crystal & symmetry & measured & method & volume [Å^3/atom] \\
\hline
triclinic BiGaO₂ & P1̄, triclinic & - & r2SCAN+rVV10 & 15.9 \\
hexagonal InN & - & volume = 15.39 Å³/atom (diffraction) & r2SCAN & 15.6 \\
monoclinic GeSi₂Se₆ & C2/c, monoclinic & - & r2SCAN+rVV10 & 26.7 \\
trigonal Ba₂Sr₃Ga₃Pa₃TiO₁₈ & P3, trigonal & - & r2SCAN & 14.2 \\
monoclinic V₃C₂ & C2/m, monoclinic & - & r2SCAN & 10.3 \\
Ga3WN5 & P21 & - & r2SCAN & 13.0 \\
monoclinic BiCuTiO₄ & Cc, monoclinic & - & r2SCAN+rVV10 & 12.7 \\
Fe2P-type Mn2P & P-62m & volume = 12.26 Å³/atom (diffraction) & r2SCAN & 12.4 \\
SrNi4Si & C2/m & - & r2SCAN & 14.9 \\
orthorhombic Zr₃O₇ & Pmmn, orthorhombic & - & r2SCAN+rVV10 & 11.8 \\
triclinic CuCoF₃ & P1̄, triclinic & - & r2SCAN+U & 11.8 \\
hexagonal MnFeGa₂Rh₄O₁₂ & P6̄m2, hexagonal & - & r2SCAN+U & 10.6 \\
orthorhombic MgBeH₄ & Pnma, orthorhombic & - & r2SCAN & 9.1 \\
triclinic CaPd₂O₂(SeO₄) & P1̄, triclinic & - & r2SCAN & 13.5 \\
monoclinic Ti₂GeO₅ & P2₁/c, monoclinic & - & r2SCAN+U+rVV10 & 11.7 \\
triclinic CsHg₂O₂ & P1̄, triclinic & - & SCAN & 26.9 \\